## Fe2CoPtNi4 (Pmmm)
SevenNet-0 (machine-learned potential) results
volume: 11.7 Å³ per atom

## Sr2MgOsO6 (No. 225), shear strain of +2.25% between the [110] and [001] directions
PBE results
density of states within about 0.2 eV of the Fermi level: 0.351 states/eV per atom
spin polarisation near the Fermi level: 76.35 %
largest spin moment on one atom: 1.266 μB

## PbSe (P63/mmc)
rev-vdW-DF2 results
volume: 36.0 Å³ per atom
expt.: PbSe (Fm-3m): volume 28.67 Å³/atom (298 K, diffraction)

## CuSn2SbBr8 (No. 99)
PBE results
hole mass (harmonic mean over directions): 1.268 m_e